Calculated properties

[GFN1-xTB (tight binding)] Co2Ni2GeSi3 in Pm: bulk elastic modulus = 125 GPa
[DFT (PBE)] L12 Ni3Mn in Pm-3m: bulk elastic modulus = 175 GPa
[DFT (PBE)] TiGeO4 in Cmmm, cell parameters taken from SnGeO4: bulk elastic modulus = 125 GPa
[PET-OMat-S (machine-learned potential)] δ-WN: bulk elastic modulus = 374 GPa [observed: bulk modulus = 342 GPa (powder, hydrostatic volume compression)]
[MACE-MPA-0 (machine-learned potential)] Fe7Co in Immm: bulk elastic modulus = 217 GPa
[DFT (LDA)] fcc Cu: bulk elastic modulus = 202 GPa [observed: bulk modulus = 131 GPa]
[MACE-MPA-0 (machine-learned potential)] ZnCd2S2Se in P3m1: bulk elastic modulus = 52 GPa
[DFT (LDA)] Ca3SnCl8 in P3m1: bulk elastic modulus = 23 GPa
[MACE-MPA-0 (machine-learned potential)] ZrTaSi2 in Pmmm: bulk elastic modulus = 142 GPa
[DFT (PBE)] rock-salt TaC in Fm-3m: bulk elastic modulus = 329 GPa [observed: bulk modulus = 330 GPa]
[vdW-DF2] 1T-PtTe2 (remark: doubtful: it relaxed to a cell whose proportions differ from the given one's by over 8%): bulk elastic modulus = 33 GPa
[DFT (PBE)] wurtzite GaP in P63mc: bulk elastic modulus = 76 GPa [observed: GaP (cubic, F-43m): bulk modulus = 89 GPa]
[DFT (PBEsol)] rock-salt SnTe: bulk elastic modulus = 47 GPa [observed: bulk modulus = 42 GPa (rock-salt)]
[SevenNet-l3i5 (machine-learned potential)] Zn6SeSTe4 in P3: bulk elastic modulus = 48 GPa
[DFT (r2SCAN)] Co in Fm-3m: bulk elastic modulus = 217 GPa [observed: bulk modulus = 187 GPa (fcc)]
[MACE-MPA-0 (machine-learned potential)] CoNi2Pd in Cmmm: bulk elastic modulus = 194 GPa